[MS2] rock-salt AgF [Fm-3m] (remark: without LO-TO splitting): ω_max(Γ) = 187 cm-1; vs experiment: zone-centre TO phonon 176 cm⁻¹ (low temperature)
[r2SCAN+D3] chalcopyrite ZnGeP2 (remark: without LO-TO splitting): ω_max(Γ) = 402 cm-1; vs experiment: highest zone-centre phonon 399 cm⁻¹ (optical phonon spectroscopy)